DFT results

formula; space group; case; method; remark; result; expt.
In4AlSb2P3; Cm; -; PET-OMAD-S (machine-learned potential); -; heat of formation -0.17 eV/atom; -
MoSi2-type Au2Al; I4/mmm; +1% biaxial strain in the (110) plane; r2SCAN+SOC; -; "electronic density of states near the Fermi level (within about 0.2 eV) 0.225 states/eV per atom; average Fermi velocity 11.88 10⁵ m/s; strain energy 1.983 meV atom⁻¹; average in-plane normal stress (+ tensile, − compressive) 1.697 GPa"; -
CsTiO6I; P312; -; QSGW; -; theoretical Eg (direct) 5.654 eV; -
Ta4Nb5; P-3m1; -; DFT-r2SCAN; -; electronic density of states near the Fermi level (within about 0.2 eV) 1.353 states/eV per atom; -
Cs3Ag2AuCl6; C2/m; -; DFT-PBEsol; -; "calculated density 2.989 g/cm3; mean nearest-neighbor separation 2.568 Å; lattice parameter a 9.420 Å; b 16.24 Å; c lattice constant 8.039 Å; ∠(a, c) of the conventional cell 112.3 degrees"; -
Pt2CuAl4; P4/mmm; -; DFT-PBEsol; -; "lowest optical phonon frequency at Γ (imaginary shown as negative) 86.43 cm-1; phonon-limited basal-plane resistivity at 300 K 8.727 micro-ohm cm; phonon-limited resistivity along the c axis at 300 K 10.65 micro-ohm cm; EPC constant λ 0.423; electronic MFP λe (T = 300 K) 12.15 nm"; -
Sc3GaAlN5; I4mm; -; DFT-PBEsol; -; lowest optical phonon frequency at Γ (imaginary shown as negative) 92.21 cm-1; -
Ce2Fe3CoP4; C222; -; DFT-PBEsol; -; "arithmetic mean of the Voigt and Reuss shear moduli 81.88 GPa; VRH-averaged elastic modulus E 202.5 GPa; highest Γ-point phonon frequency of the simulation cell 434.6 cm-1; Voigt-Reuss-Hill Poisson ratio ν_VRH 0.236; longitudinal wave speed cL in a polycrystal 5.693 km/s; aggregate shear-wave velocity VS 3.344 km/s"; -
ZrSn2S3Se3; P3m1; uniaxial strain ∥ [11-20]: +1.5%; PET-MAD-S 1.6+D3(BJ) (machine-learned potential); -; "strain energy 1.581 meV atom⁻¹; stress along the uniaxial loading direction (positive for tension) 1.477 GPa"; -
Ga3AlNAs3; Pm; +1% biaxial strain parallel to (001); DFT (LDA); -; theoretical electronic band gap 0.00 eV; -
Li2Mg2TlGaO6; C2; -; DFT-HSE06; -; heat of formation -1.93 eV/atom; -
Pb4SiGe3; P3m1; at the lattice parameters of Sn4SiGe3; DFT-r2SCAN; -; lowest optical phonon frequency at Γ (imaginary shown as negative) 16.35 cm-1; -
Zr3TiNb2N6; C2/m; -; SevenNet-0 (machine-learned potential); -; bulk modulus K 289 GPa; -
Cs2CaCdP2; P-4m2; -; PET-OMAD-S (machine-learned potential); -; "arithmetic mean of the Voigt and Reuss shear moduli 14.79 GPa; VRH-averaged elastic modulus E 36.77 GPa; elastic constant C11 51.27 GPa; elastic constant C12 15.55 GPa; elastic constant C13 14.50 GPa; elastic constant C33 30.30 GPa"; -
CaInAuAl; Cmc2_1; -; PET-OMat-S (machine-learned potential); -; cell volume per atom 22.3 Å³ per atom; -
LuAlO3; Pmc2_1; -; DFT-PBEsol; without LO-TO splitting; ω_max(Γ) 831 cm-1; -
alpha-AgGaO2; R-3m; +3% uniaxial strain along [1-100]; DFT-PBEsol; -; theoretical Eg (direct) 1.774 eV; unstrained AgGaO2 (β, cristobalite structure, Pna21): band gap = 2.18 eV
Al4N2PAs; I-42m; -; DFT-PBEsol; -; electronic density of states near the Fermi level (within about 0.2 eV) 0.188 states/eV per atom; -
ZnTe; F-43m; -; PET-MAD-S 1.6 (machine-learned potential); -; "Tr(κL)/3 at 300 K 28.34 W/(m K); average lattice thermal conductivity of the isotopically pure crystal at 300 K 29.84 W/(m K)"; thermal conductivity = 18 W/(m K) (300 K)
NaAlSe2; R-3m; -; LC-ωPBE; -; theoretical electronic band gap 7.27 eV; -
AgAsF4; P4/mmm; -; DFT-PBEsol; -; "arithmetic mean of the Voigt and Reuss shear moduli 25.12 GPa; VRH-averaged elastic modulus E 69.43 GPa; elastic constant C11 148.1 GPa; elastic constant C12 93.86 GPa; elastic constant C13 62.60 GPa"; -
Ag3SO4F; P-43m; at 16 GPa; PBEsol+D3(BJ); without LO-TO splitting; ω_max(Γ) 1088 cm-1; -
half-Heusler TiIrSb; F-43m; uniaxial strain ∥ [110]: +1.2%; PBEsol+DMFT; -; "long-time d-shell moment in the paramagnet (maximum over sites) 0.000 μ_B; largest equal-time local magnetic moment of any d shell 1.566 μ_B"; -
BaNiF6; R-3m; uniaxial strain ∥ [1-100]: -1%; DFT-HSE06; -; theoretical electronic band gap 3.88 eV; -